Calculated properties

wurtzite AlP (P63mc), (11-20) surface, 3.9 Å film / DFT (LDA) / CBM depth below vacuum 4.0 eV
diamond cubic Si(110) surface (Fd$\bar{3}$m, No. 227), 9.6 Å film, hydrogen-capped / revTPSS / CBM depth below vacuum 3.7 eV
CdSb (cadmium antimonide) (Pbca, No. 61), (010) face, 8.3 Å film / TPSS / CBM depth below vacuum 3.7 eV
3R-InSe, two-dimensional crystal, 1 layer / PBE+D3(BJ) / CBM depth below vacuum 4.4 eV; vs experiment: InSe (layered, R3m): electron affinity 4.45 eV (few layers)